Au4Se4Br3Cl in P1 was studied in HLE16 (remark: doubtful), where its mean electronic relative permittivity equals 8.133 and its long-wavelength refractive index (mean over directions) equals 2.852.
NbRuIrCo in Pmmm (-0.8% biaxial strain in the (001) plane) was studied in DFT (r2SCAN) (remark: without LO-TO splitting), where its highest zone-center phonon equals 213 cm-1.
Within HSE06+D3, H in P63/mmc is found to have a density of 0.157 g/cm³, a mean distance to the nearest neighbour of 0.744 Å, a shortest distance from H to its first shell of neighbours of 0.744 Å and a longest distance from H to its first shell of neighbours of 0.744 Å. Experimentally, H2 (hexagonal, P63/mmc) has a density of 0.088 g/cm³ (single crystal, solid hydrogen, below 14.0 K).
Within DFT (r2SCAN), Ag8 Mo1 in I4/mmm is found to have a density of states within about 0.2 eV of the Fermi level of 0.344 states/eV per atom, a spin polarisation near the Fermi level of -16.11 % and a largest spin moment on one atom of 3.160 μB.
C1 Cd1 N2 in R-3m was studied in DD-r2SCANH, where its calculated smallest direct gap equals 4.362 eV.
ordered Cs0.5Rb0.5CaSb in P4mm was studied in RS-DDH, where its calculated band gap equals 2.34 eV.
rhombohedral BaTiO3 (P = 4 GPa) was studied in DFT (PBEsol), where its change in volume equals -2.808 %.
Within SOGGA, Mo1 V2 in Fmmm is found to have a volume of 13.7 Å³/atom.
Cu2 In1 Sn4 in R-3m was studied in SevenNet-0 (machine-learned potential), where its bulk modulus equals 47 GPa.
Within optB88-vdW, Li3 Nb1 O4 in I4/mmm is found to have a lowest optical phonon at the zone centre (negative if imaginary) of -126.8 cm⁻¹.
ordered CuIn0.5Ga0.5Se2 in I-4 was studied in PET-OMAD-S (machine-learned potential), where its bulk modulus equals 63 GPa.
Within DFT (PBEsol), In1 N1 Ti3 in Pm-3m is found to have a density of 6.331 g/cm³, a mean distance to the nearest neighbour of 2.247 Å, a lattice constant a of 4.150 Å and a mean distance from the In site to its 12 nearest neighbours of 2.934 Å. Measurements on it find a density of 6.15 g/cm³ (cubic, X-ray density) and a = 4.19 Å (powder).
Sn2 Sr1 in P-3m1 was studied in vdW-DF2, where its lowest optical phonon at the zone centre (negative if imaginary) equals 85.22 cm⁻¹.
ordered Ga0.25Al0.75Sb0.25As0.75 in P3m1 was studied in PET-OMat-S+D3(BJ) (machine-learned potential), where its shear modulus (Hill average) equals 33.52 GPa, its Young's modulus (Hill average) equals 85.76 GPa, its elastic constant C11 equals 110.7 GPa, its elastic constant C12 equals 44.33 GPa, its elastic constant C13 equals 34.81 GPa and its elastic constant C33 equals 134.4 GPa.
Within hybrid DFT (HSE06), Cd2 Co1 Mg1 O4 in R3m (remark: not the ground state) is found to have a largest spin moment on one atom of 2.585 μB.
B2 PdCu in Pm-3m (at 12 GPa) was studied in DFT (r2SCAN), where its lattice constant a equals 2.922 Å, its density equals 11.32 g/cm³, its mean distance to the nearest neighbour equals 2.530 Å, its shortest distance from Cu to its first shell of neighbours equals 2.530 Å, its longest distance from Cu to its first shell of neighbours equals 2.530 Å and its change in volume equals -5.765 %. Experiment gives PdCu (Pm-3m) at ambient pressure a = 2.988 Å.